Simulation summary

We ran HISS on Rb₄MgP₂ (R3̄m, rhombohedral) and found that its computed Eg is 1.24 eV.
When ZrPt₇ (Fm3̄m, cubic) is calculated with PBEsol, the resistivity ρ at 300 K is 15.1 uOhm cm.
We ran DSH+SOC on Hf₂ZrN₄ (C2/m, monoclinic) and found that its computed Eg is 1.98 eV.
We ran HISS+SOC on Ag₂In₂Te₃Se (C2, monoclinic) and found that its effective mass of electrons is 0.10 m_0.
When NbWSSe₃ (P3m1, trigonal) is calculated with rVV10, the incompressibility is 51 GPa.
We ran HSE06 on ZnCdOS (Cc, monoclinic) and found that its computed Eg is 1.76 eV.
When BaSi2 (P4332) is calculated with GW (G0W0@r2SCAN) (remark: doubtful), the computed smallest direct gap is 0.336 eV. In the lab, BaSi2 (Pnma) shows a smallest direct gap of 1.39 eV (film, 500 nm, 295 K, direct absorption edge from photocurrent spectrum).
When LuInW₂O₈ (P3̄m1, trigonal) (at the lattice parameters of ScInW₂O₈) is calculated with HSE06+BSE (remark: doubtful), the binding energy Eb of the lowest-energy direct exciton is 1.086 eV, the lowest bright exciton energy is 4.002 eV and the n(589 nm) with excitonic effects is 2.046.
We ran LDA on 1T-hafnium disulfide (P3̄m1, trigonal) (pressure: 4 GPa) and found that its V/N is 19.1 Å³/atom.
When Sc2PdCuAl4 (Amm2) is calculated with PBEsol, the frequency of the lowest Γ-point optical mode (negative values denote imaginary frequencies) is 126.7 cm⁻¹, the electron-phonon coupling strength λ is 0.261 and the electronic MFP λe (T = 300 K) is 10.77 nm.
We ran PET-OMAD-S (machine-learned potential) on CdZn₂S₃ (P3m1, trigonal) (under biaxial strain of +0.8% in the (112̄0) plane) and found that its directionally averaged lattice thermal conductivity κL at room temperature is 11.06 W/m·K, its κL (⊥ c, 300 K) is 11.99 W/m·K, its lattice thermal conductivity parallel to c (300 K) is 9.209 W/m·K and its direction-averaged lattice contribution to the thermal conductivity at room temperature with every element isotopically pure is 11.67 W/m·K.
When LaNi₂Al₃ (P6/mmm, hexagonal) is calculated with LDA, the heat of formation is -0.59 eV atom⁻¹.
We ran r2SCAN+D3(BJ) on magnesium telluride (R3̄m, rhombohedral) ([112̄0] axis strained uniaxially by -1%) and found that its V/N is 32.7 Å³/atom. Measurements on unstrained MgTe (P63mc) find a volume of 33.00 Å³/atom (diffraction).
We ran r2SCAN on CaRuAl2 (P4/mmm) and found that its ρλ figure of merit for basal-plane transport is 16.62 10⁻¹⁶ Ω m² and its bulk resistivity × MFP, c direction is 22.74 10⁻¹⁶ Ω m².
We ran PBEsol on Sn2GeSi7 (Imm2) and found that its heat of formation is 0.09 eV atom⁻¹.
When TaNi (P4/nmm, tetragonal) is calculated with r2SCAN, the lattice parameter a is 3.140 Å, the c-axis lattice parameter is 5.782 Å, the calculated density is 13.96 g/cm^3, the mean nearest-neighbour (NN) spacing is 2.570 Å, the shortest Ni–X distance (X in the first shell) is 2.570 Å and the longest center-to-vertex distance in the Ni coordination polyhedron is 2.634 Å.
We ran MACE-MPA-0 (machine-learned potential) on B5P3AsSb (R3m) and found that its G_Hill is 73.59 GPa, its Young's modulus (Voigt–Reuss–Hill average) is 189.8 GPa, its elastic stiffness constant C11 is 251.2 GPa, its elastic stiffness constant C12 is 92.82 GPa, its elastic stiffness constant C13 is 90.84 GPa and its elastic stiffness constant C33 is 305.1 GPa.
We ran PBEsol on CaRhSi₃ (I4mm, tetragonal) and found that its ρλ figure of merit for basal-plane transport is 16.25 10⁻¹⁶ Ω m², its bulk resistivity × MFP, c direction is 13.38 10⁻¹⁶ Ω m², its polycrystalline Poisson's ratio ν (Hill average) is 0.334, its polycrystalline longitudinal sound velocity is 6.129 km s⁻¹, its polycrystalline shear wave velocity is 3.059 km s⁻¹ and its θD from the mean sound velocity is 398.3 K.
When Ba₂SrSiCl₂ (Immm, orthorhombic) is calculated with PBEsol (remark: doubtful: it relaxed to a cell whose proportions differ from the given one's by over 8%), the average DOS within approximately ±0.4 eV of the Fermi level is 0.387 states/eV per atom.
We ran HSE06 on Cd₂Al₃InO₈ (R3̄m, rhombohedral) and found that its polycrystalline longitudinal sound velocity is 6.859 km s⁻¹, its polycrystalline shear wave velocity is 3.527 km s⁻¹ and its θD from the mean sound velocity is 525.5 K.
We ran PET-MAD-S 1.6+D3(BJ) (machine-learned potential) on CdHg3Se4 (I-42m) and found that its V/N is 29.0 Å³/atom.
We ran HSE06 on Hf₄AlN₂Te (P6̄m2, hexagonal) and found that its average DOS within approximately ±0.2 eV of the Fermi level is 0.312 states/eV per atom.
We ran HSEsol on Ti₅VC₆ (P3̄m1, trigonal) and found that its computed Eg is 0.00 eV.
When NiPt₅Fe₂ (I4/mmm, tetragonal) (under biaxial strain of -2.4% in the (001) plane) is calculated with MACE-MPA-0 (machine-learned potential), the E(ε) − E(0) is 19.10 meV/atom and the average in-plane stress (tensile positive) is -9.340 GPa.